DFT-HSE06 run on Sr₂ScTaO₆ in C2/m, #12, Ca-for-Sr substitution, substitution level 1/6 finished: lattice constant a = 9.799 Å, lattice constant b = 5.688 Å, lattice constant c = 5.690 Å, mean distance from the doped site to its 5 nearest neighbours = 2.460 Å, change in volume per atom = -0.977 %
DFT-r2SCAN run on enargite Cu₃AsS₄, Cd-for-As substitution, substitution level 1/4 finished: lattice constant a = 7.405 Å, lattice constant b = 6.426 Å, lattice constant c = 6.180 Å, mean distance from the doped site to its 4 nearest neighbours = 2.483 Å, change in volume per atom = 1.565 %
r2SCAN+rVV10 run on SnMoTe₄ in P-6m2, #187 finished: lattice constant a = 3.640 Å, lattice constant c = 14.91 Å
DFT-PBEsol run on Zn₃S₂Se in Cmc2₁, #36, In-for-Zn substitution (site 3 of 3), 16.7% In substitution finished: lattice constant a = 3.900 Å, lattice constant b = 20.54 Å, lattice constant c = 6.500 Å, mean distance from the doped site to its 4 nearest neighbours = 2.643 Å, change in volume per atom = 7.278 %
DFT-r2SCAN run on Ti₃B₄ in C2/m, #12, In-for-Ti substitution (7-fold site), substitution level 1/15 finished: lattice constant a = 4.465 Å, lattice constant b = 13.81 Å, lattice constant c = 3.040 Å, mean distance from the doped site to its 7 nearest neighbours = 2.488 Å, change in volume per atom = 1.335 %
DFT-HSE06 run on Zn₃BeS₂Te₂ in Pm, #6 finished: lattice constant a = 6.911 Å, lattice constant b = 4.003 Å, lattice constant c = 6.965 Å, density = 4.803 g/cm³, mean distance to the nearest neighbour = 2.313 Å, mean distance from Zn to its 4 nearest neighbours = 2.488 Å
DFT-r2SCAN run on rock-salt PbSe, Lu-for-Pb substitution, 6.25% Lu substitution finished: lattice constant a = 6.158 Å, mean distance from the doped site to its 6 nearest neighbours = 2.881 Å, change in volume per atom = -0.959 %
DFT-r2SCAN run on eitelite Na₂MgC₂O₆ finished: lattice constant a = 4.924 Å, lattice constant c = 16.17 Å; vs lab value: a = 4.939, c = 16.382 Å (single crystal, synchrotron single-crystal XRD)